Calculated properties

compound; symmetry; case; functional; remark; result; measured
Ge5SnN8; Pm; -; rev-vdW-DF2; doubtful: it includes the strain energy of another functional's geometry; E_form 0.0 eV/atom; -
Mo2RhNiAl4; R-3m; at 8 GPa; DFT (LDA); -; average volume per atom 13 Å³/atom; -
PdAs2; Pa-3; -; DFT (PBE); -; "theoretical density 7.584 g/cc; average nearest-neighbor distance 2.484 Å; unit-cell edge length a 6.077 Å; average distance from the Pd site to its 6 nearest neighbors 2.536 Å"; density 7.93 g/cm³ (pyrite, single crystal, calculated from the measured unit cell), a = 5.982 Å (cubic)
wurtzite tin carbide; -; started as wurtzite; DFT (r2SCAN); -; E_form 0.7 eV/atom; -
Hf2Zr3O10; C2/m; -; revTPSS; -; computed band gap 3.5 eV; -
Sc2YAlO6; R3; -; RPBE; -; electron band mass 3.67 m₀; -
CdGe2I6; P-3m1; -; HSE06@PBE; -; computed minimum direct band gap 2.740 eV; -
TiSiC2; P3m1; -; PW91; doubtful: it includes the strain energy of another functional's geometry; E_form -0.2 eV/atom; -
Ta5Pt3Si8; Pm; +0.75% biaxial strain in the (001) plane; DFT (r2SCAN); -; "mean density of states in a window of roughly ±0.4 eV centred on E_F 0.371 states/eV per atom; strain energy per atom 1.168 meV atom⁻¹; mean in-plane stress σ_∥ (positive = tensile) 1.698 GPa"; -
hexagonal tungsten(VI) oxide; P6/mmm; -; DFT (PBEsol); -; "c33 596.3 GPa; c44 60.48 GPa"; -
Pb2SnHfO6; P4/mmm; -; SevenNet-l3i5 (machine-learned potential); without LO-TO splitting; top zone-centre optical mode 718 cm-1; -
cubic rubidium hexaiodoplatinate; -; +3% biaxial strain in the (001) plane; DFT (PBEsol); -; average volume per atom 39 Å³/atom; unstrained Rb2PtI6 (Fm-3m): volume 39.20 Å³/atom (diffraction)
Zn4SnSiO8; I-4; -; rigid-ion Morse (force field); without LO-TO splitting; top zone-centre optical mode 846 cm-1; -
MoSeTe; P-3m1; -; PBE+D3(BJ); without LO-TO splitting; top zone-centre optical mode 322 cm-1; -
TaMoS2Se2; P3m1; at 3 GPa; PBE+D3(BJ); -; volumetric change -4.841 %; -
B1 silicon carbide; -; -; optB88-vdW; doubtful: it includes the strain energy of another functional's geometry; E_form 0.6 eV/atom; SiC (phase not stated): formation enthalpy -15 kcal/mol (298 K)